Crystal & Space group & experiment & Functional & Bulk modulus K [GPa] \\
\hline
antiperovskite PbCa$_3$O & - & - & LDA & 64 \\
niobium & #229 & bulk modulus = 168 GPa (adiabatic) & revPBE & 167 \\
infinite-layer CuCaO$_2$ & - & bulk modulus = 96 GPa & MACE-MPA-0 (machine-learned potential) & 126 \\
Zr3TaC4 & Pm-3m & - & MACE-MPA-0 (machine-learned potential) & 307 \\